Calculated properties

[r2SCAN+D3(BJ)] tetragonal ordered Ba0.5Ca0.5O10 [I4/mmm]: V/N = 15.2 Å^3/atom
[PET-MAD-S 1.6 (machine-learned potential)] cubic Be1 Se4 Zn3 [P-43m]: V/N = 21.2 Å^3/atom
[r2SCAN] hexagonal Cu1 Nb2 Zn3 [P6_3/mmc]: V/N = 14.4 Å^3/atom
[r2SCAN] tetragonal Ir1 Ni1 O6 Sr2 [I4/m]: V/N = 12.1 Å^3/atom
[PBEsol] tetragonal Cl2 F1 Pb1 [I4/mmm]: V/N = 31.7 Å^3/atom
[MACE-MPA-0 (machine-learned potential)] Pt8Zn4Si3Ge [Cm]: V/N = 16.1 Å^3/atom
[rev-vdW-DF2] triclinic Br8 In1 O2 Tl1 W2 [P-1] (remark: doubtful: it relaxed to a cell whose proportions differ from the given one's by over 8%): V/N = 26.0 Å^3/atom
[HSE06] tetragonal Se4 Sn1 Zn3 [I-42m]: V/N = 26.4 Å^3/atom
[PET-OMat-S (machine-learned potential)] monoclinic Ni7 Zr2 [C2/m]: V/N = 12.9 Å^3/atom; vs measured: volume 12.76 Å³/atom (diffraction)
[PET-MAD-S 1.6 (machine-learned potential)] tetragonal Sr4 Zn1 [I4/m]: V/N = 44.9 Å^3/atom
[MACE-MPA-0 (machine-learned potential)] monoclinic Mo4 Nb1 Ta2 W2 [C2/m]: V/N = 16.5 Å^3/atom
[PBEsol] tetragonal Al4 Cu5 [I4/mmm]: V/N = 12.8 Å^3/atom
[r2SCAN+SOC] CaPtGa2 [Cmcm]: V/N = 19.1 Å^3/atom
[bond-order (force field)] SC16 gallium(III) arsenide: V/N = 20.6 Å^3/atom; vs measured: GaAs (F-43m): volume 22.59 Å³/atom (diffraction)
[PBEsol] orthorhombic Pd3 V2 [Cmcm]: V/N = 13.8 Å^3/atom
[TM] orthorhombic Cu1 Ga2 P1 S1 Se1 [C222_1]: V/N = 20.0 Å^3/atom
[MACE-MPA-0 (machine-learned potential)] tetragonal ordered Hf0.8Zr0.2Fe [P4/mmm]: V/N = 15.5 Å^3/atom
[PBEsol] Ba3NiRu2Ir3As6 [F222]: V/N = 20.6 Å^3/atom
[r2SCAN] tetragonal Co1 Ni6 Ti1 [P4/mmm]: V/N = 11.1 Å^3/atom
[rVV10] monoclinic Ge1 S1 Se3 Sn1 [P2_1/m] (remark: doubtful: it relaxed to a cell whose proportions differ from the given one's by over 8%): V/N = 24.6 Å^3/atom
[PBEsol] BaCa2Sn [Cmcm]: V/N = 38.2 Å^3/atom
[PET-OMAD-S (machine-learned potential)] tetragonal Ag2 Ba1 In2 [P4/nmm]: V/N = 26.0 Å^3/atom
[r2SCAN] PbHfO3 [P21/m]: V/N = 15.0 Å^3/atom; vs measured: PbHfO3 (Pbam): volume 13.97 Å³/atom (diffraction)
[PBEsol] Cu2CdI4 [Fmm2]: V/N = 31.8 Å^3/atom